BST50 (P4/mmm) (under uniaxial strain of -1.2% in the [100] direction) was studied in HSE06 hybrid DFT, where its calculated band gap equals 3.21 eV. Experimentally, Ba0.5Sr0.5TiO3 (alloy, Pm-3m) has an optical gap of 3.05 eV (film, spin-coated at 5500 rpm on Si, annealed at 850 C, Tauc plot from reflectance). Within r2SCAN meta-GGA, Hf5NbN6 (P-3m1) (-1% biaxial strain in the (0001) plane) is found to have a volume of 11.2 Å³ per atom. Ge<sub>2</sub>Bi<sub>2</sub>Te<sub>5</sub> (Cm) (biaxially strained by +2% in the (100) plane) was studied in PW91, where its calculated band gap equals 0.28 eV. Within DFT (PBE), a two-dimensional crystal of GeGaSbTe<sub>4</sub> (under an in-plane biaxial strain of +2.4%) (remark: doubtful) is found to have an electron affinity of 5.03 eV. Y<sub>5</sub>Sb<sub>3</sub> (P6<sub>3</sub>/mcm) was studied in PET-MAD-S 1.6 (machine-learned potential), where its volume equals 27.6 Å³ per atom. Ni2Al (P-3m1) (+3% uniaxial strain along [11-20]) was studied in DFT-LDA, where its density of states within about 0.2 eV of the Fermi level equals 0.493 states/eV per atom, its energy relative to the unstrained cell equals 0.911 meV/atom and its uniaxial stress, positive in tension equals 2.003 GPa. Mg2Mn3AlTe8 (R-3m) was studied in revPBE (remark: doubtful: it includes the strain energy of another functional's geometry), where its formation energy equals -0.37 eV per atom. cubic perovskite CaSnO3 (Pm-3m) was studied in DFT-LDA, where its volume equals 12.6 Å³ per atom. As measured, it has a volume of 10.97 Å³/atom (diffraction). Within DFT (PBEsol), Mg<sub>2</sub>ZrGeO<sub>6</sub> (Pmm2) is found to have a formation energy of -2.39 eV per atom. Within HSE06@PBE, Al2PAs (R3m) (+4.5% biaxial strain in the (0001) plane, other dimensions held) is found to have a calculated smallest direct gap of 2.227 eV. Within r2SCAN+D3(BJ), In<sub>2</sub>Ge<sub>4</sub>O<sub>11</sub> (P-1) is found to have a lattice constant a of 5.603 Å, a lattice constant b of 5.705 Å, a lattice constant c of 9.556 Å, a density of 4.351 g/cm³ and a mean distance to the nearest neighbour of 1.784 Å. Within DFT (PBEsol), Sc<sub>2</sub>ZrAs<sub>2</sub>S<sub>2</sub> (Pmmm) (biaxially strained by -1.5% in the (010) plane) is found to have a volume of 20.1 Å³ per atom. Ba<sub>2</sub>LaCu<sub>2</sub>VO<sub>8</sub> (P4/mmm) was studied in DFT (PBEsol) (remark: doubtful), where its density of states within about 0.4 eV of the Fermi level equals 0.189 states/eV per atom. ordered Sn<sub>0.25</sub>Ge<sub>0.75</sub>Se (Pm) was studied in HSE06 hybrid DFT (remark: doubtful: it includes the strain energy of another functional's geometry), where its energy relative to the Cm order equals 0.486 meV/atom. Si2GeO6 (C2) (+0.75% biaxial strain in the (001) plane) was studied in HSE06@PBE, where its calculated band gap equals 6.46 eV. Pb<sub>2</sub>TiRuO<sub>6</sub> (P4/mmm) was studied in DFT (PBE), where its density equals 8.745 g/cm³, its mean distance to the nearest neighbour equals 2.136 Å, its lattice constant a equals 3.956 Å, its lattice constant c equals 8.000 Å and its mean distance from the Pb site to its 12 nearest neighbours equals 2.808 Å.